Calculated properties

Formula & Space group & System & Functional & Remark & Result & experiment \\
\hline
NpO2 & Fm-3m & (110) surface, 3.8 Å film & HSE06 & doubtful: it includes the strain energy of another functional's geometry & surface energy 1.09 J/m² & - \\
intermetallic Mn2Ga5 & - & (100)-oriented film, about 9 Å thick & PBEsol+DMFT & - & largest lasting moment of a d shell in the paramagnet 3.117 μB; largest instantaneous moment of a d shell 3.353 μB & - \\
θ-CuGa2 & - & (001) slab, 5.8 Å film & r²SCAN+D3(BJ) & - & density of states within about 0.2 eV of the Fermi level 0.473 states/eV per atom & - \\
potassium iridium fluoride KIrF6 & R-3m & (11-20) slab, 11.4 Å film & LDA & - & magnetic moment 0.25 μB per atom & - \\
intermetallic Co2PdNi & P-6m2 & (11-20) slab, 7.7 Å film & LDA & - & magnetic moment 1.14 μB per atom & - \\
titanium vanadium silicide Ti9VSi6 & P312 & neutral Ti monovacancy (site 3 of 4), 32-atom cell, from the pure elements & PET-OMAD-S (machine-learned potential) & - & formation energy 3.03 eV & - \\
intermetallic Co4Pd2Ni & R3m & Ir-on-Co substitution (next to 9 Co and 3 Ni), 6.25% Ir & PBEsol & - & density of states within about 0.4 eV of the Fermi level 1.187 states/eV per atom; spin polarisation near the Fermi level -56.14 %; net spin moment of the cell 31.5 μB; largest spin moment on one atom 1.877 μB & - \\
intermetallic FePd9Ag2 & P4/mmm & neutral antisite Ag on the Pd sublattice (site 1 of 4), 24-atom cell & PBEsol & - & mean outward shift of the defect site's first shell of neighbours 0.009 Å; largest shift of a host atom 0.019 Å & - \\
lanthanum rhodium palladium phosphide LaRhPdP2 & - & (100)-oriented film, about 8 Å thick (on the ordered crystal's own axes), with Y for the outermost La & LDA+U & - & calculated band gap 0.00 eV & - \\
TaTi5C4Si2 & P-3m1 & neutral Si monovacancy, 48-atom cell, from the pure elements & mBEEF & doubtful: it includes the strain energy of another functional's geometry & formation energy 2.12 eV & - \\
RuRhPtAl3 & Amm2 & - & PET-OMAD-S (machine-learned potential) & - & bulk modulus 197 GPa & - \\
intermetallic MoPd8 & I4/mmm & (100) slab, 8.2 Å film & r2SCAN & - & surface energy 1.89 J/m² & - \\
In7Te10 & R32 & - & HISS & - & calculated widest gap near the Fermi level 2.023 eV; calculated gap between filled and empty levels 2.023 eV & - \\
cobalt copper indium antimonide CoCuInSb & Pmn21 & - & r2SCAN & - & density 8.970 g/cm³; mean distance to the nearest neighbour 2.584 Å; lattice constant a 3.949 Å; lattice constant b 6.489 Å; lattice constant c 5.187 Å; mean distance from Sb to its 7 nearest neighbours 2.707 Å & - \\
nickel copper silicide NiCu2Si & I-4m2 & - & PBEsol & - & elastic constant C13 180.1 GPa; elastic constant C33 230.5 GPa; elastic constant C44 87.74 GPa; Poisson's ratio (Hill average) 0.366; longitudinal speed of sound in a polycrystal 5.794 km/s; transverse speed of sound in a polycrystal 2.659 km/s & - \\
intermetallic HfV2Ga4 & I4/mmm & (101) slab, 16.0 Å film & HSEsol & - & calculated band gap 0.00 eV & bulk HfV2Ga4 (I4/mmm): band gap 0 eV (a metal, no gap) \\
Mg2Hf3TiO10 & Cm & - & HSE06 & - & calculated band gap 4.99 eV & - \\
Hf3Ti3Ge2Si & P31m & neutral antisite Ge on the Ti sublattice, 27-atom cell & HSE06 & - & density of states within about 0.4 eV of the Fermi level 0.400 states/eV per atom & - \\
ordered In0.75Ga0.25As & Pm & S-on-As substitution (site 4 of 4), 1 in 16 & PBEsol & - & substitution energy -0.04 eV & - \\
palladium zinc arsenide Pd14ZnAs & Amm2 & neutral antisite Zn on the Pd sublattice (site 2 of 7), 32-atom cell & PBEsol & - & density of states within about 0.4 eV of the Fermi level 1.078 states/eV per atom & - \\
Y6BiP2Te3 & P-1 & - & r2SCAN & - & lattice constant a 4.215 Å; lattice constant b 8.634 Å; lattice constant c 9.603 Å & - \\
Ir2Si & Pnma & (001) surface, 11.5 Å film & HSE06 & - & calculated band gap 0.00 eV & - \\
BiTeS & C2/m & (110) surface, 8.2 Å film & optPBE-vdW & doubtful & work function 4.40 eV & - \\
hafnium nickel silicide HfNi2Si2 & I4/mmm & - & r²SCAN+SOC & - & density of states within about 0.4 eV of the Fermi level 0.508 states/eV per atom & - \\
Ga5Al2N5P2 & P1 & neutral Al monovacancy (4-fold site), 28-atom cell & HSEsol & doubtful & net spin moment of the cell 0.333 μB; largest spin moment on one atom 0.113 μB & - \\
copper tin tungsten selenide Cu6SnWSe8 & I-4m2 & - & HSE06 & - & calculated widest gap near the Fermi level 1.173 eV; calculated gap between filled and empty levels 1.173 eV & - \\
SiN2 & Pa-3 & - & HSE06 & - & calculated widest gap near the Fermi level 6.769 eV; calculated gap between filled and empty levels 6.769 eV & - \\
intermetallic AuAgIn & P3m1 & neutral Au monovacancy (site 2 of 4), 48-atom cell & LDA & doubtful & density of states within about 0.4 eV of the Fermi level 0.287 states/eV per atom & - \\
Cd5OS4 & I-4m2 & (100) slab, 6.1 Å film & HISS & doubtful: the cells may differ in a second way, such as a distortion that only some of them made, so their differences needn't come from the stated change & calculated band gap 2.44 eV & - \\
In4Ga3AlSe8 & P-42m & neutral In vacancy, 32-atom cell & PBEsol & doubtful: a reported test of magnetic order or of stability may not show what is said of it & density of states within about 0.4 eV of the Fermi level 0.216 states/eV per atom & - \\
CsO3Cl & R3m & (11-20) surface, 12.7 Å film & AM05 & - & electron affinity 1.27 eV & - \\
ordered PuOI0.25Cl0.75 & I4mm & - & r2SCAN & - & formation energy -3.04 eV per atom & - \\